Simulation summary

Within LDA, Sn (P63/mmc) is found to have a lowest zone-centre optic mode frequency (negative when imaginary) of 30.00 cm^-1. monoclinic GeSSe (Pc) was studied in PBEsol, where its mass density equals 4.050 g/cm3, its average nearest-neighbor distance ⟨d_NN⟩ equals 2.285 Å, its lattice parameter a equals 6.160 Å, its lattice constant b equals 8.045 Å, its unit-cell edge length c equals 6.143 Å and its conventional unit cell angle β equals 98.30 deg. When GeSSe (α) is measured, the density is 4 g/cm³. Cu was studied in PBEsol, where its single-crystal elastic constant C44 equals 94.42 GPa, its ν_H equals 0.341, its polycrystalline P-wave velocity equals 5.175 km/s, its transverse sound velocity v_t of the polycrystalline aggregate equals 2.543 km/s and its θ_D from elastic constants equals 378.9 K. In the lab, Cu (Fm-3m) shows a C44 of 75.8 GPa (fcc), a Poisson's ratio of 0.34 (fcc, 298 K), a longitudinal speed of sound of 5010 m/s (298 K, rolled), a transverse speed of sound of 2.33 km/s (polycrystal) and a Debye temperature of 315 K (3-layer polytype, calorimetric, Debye curve matched to heat capacity at half of 3R). monoclinic RuMn3O8 (ruthenium manganese oxide) (Pm) (under uniaxial strain of +1.6% in the [100] direction, other dimensions fixed) was studied in MS2 (remark: not the ground state), where its net spin moment equals 0.7 μB/atom. tetragonal Sc2InN3 (scandium indium nitride) (I4/mmm) was studied in SevenNet-0 (machine-learned potential), where its V/N equals 12 Å3/atom. Within PBE, a two-dimensional crystal of ordered W0.5Mo0.5Se2 (at the lattice parameters of WMoS4) is found to have a VBM depth below vacuum of 5.1 eV. hexagonal Cd3B2Ge3C2 (P-6m2) (pressure: 1.5 GPa) was studied in SevenNet-l3i5 (machine-learned potential), where its V/N equals 15 Å3/atom. Within rev-vdW-DF2, AlB4As5 (R3m) is found to have a mass density of 4.746 g/cm3, an average nearest-neighbor distance ⟨d_NN⟩ of 2.112 Å, a lattice parameter a of 3.504 Å, a unit-cell edge length c of 43.91 Å and an average Al-site bond length (first coordination sphere) of 2.319 Å. trigonal ordered GeS1.75Se0.25 (P3m1) (biaxial ε_∥ = +3%, (0001) plane) was studied in MACE-MPA-0+D3(BJ) (machine-learned potential), where its strain-induced change in total energy equals 19.74 meV/atom and its avg. in-plane stress (+ = tension) equals 4.894 GPa. Within PBE, hexagonal intermetallic Rh5Ni (P-6m2) is found to have a V/N of 14 Å3/atom. Within PBEsol, a two-dimensional crystal of SnHgSe2 (tin mercury selenide) (remark: doubtful: it includes the strain energy of another functional's geometry) is found to have an E_f of -0.2 eV per atom. monoclinic Ga5AlAs6 (gallium aluminum arsenide) (Pm) was studied in LDA, where its average electron effective mass equals 0.04 m₀. BeTe3 (P-421m) was studied in PBEsol, where its E_f equals 0.2 eV per atom. rhombohedral InGaSeTe (R3m) was studied in r2SCAN+D3(BJ), where its V/N equals 30 Å3/atom. cubic intermetallic Mn3Ga (Fm-3m) (at the lattice parameters of Mn3Si) was studied in PBEsol, where its density of electronic states g(E) within roughly 0.2 eV on either side of the Fermi level equals 1.369 states/eV per atom, its ⟨v_F⟩ equals 1.649 10⁵ m/s, its spin polarization near the Fermi level equals 34.96 % and its largest on-site spin moment equals 1.078 μ_B. Experiment gives unstrained Mn3Ga (I4/mmm) an ordered moment of 2 μB (powder, for Mn, neutron diffraction). trigonal intermetallic LaCeCu2Sn2 (P-3m1) (biaxial ε_∥ = +1.5%, (11-20) plane) was studied in MACE-MPA-0 (machine-learned potential), where its strain-induced change in total energy equals 3.641 meV/atom and its avg. in-plane stress (+ = tension) equals 1.554 GPa.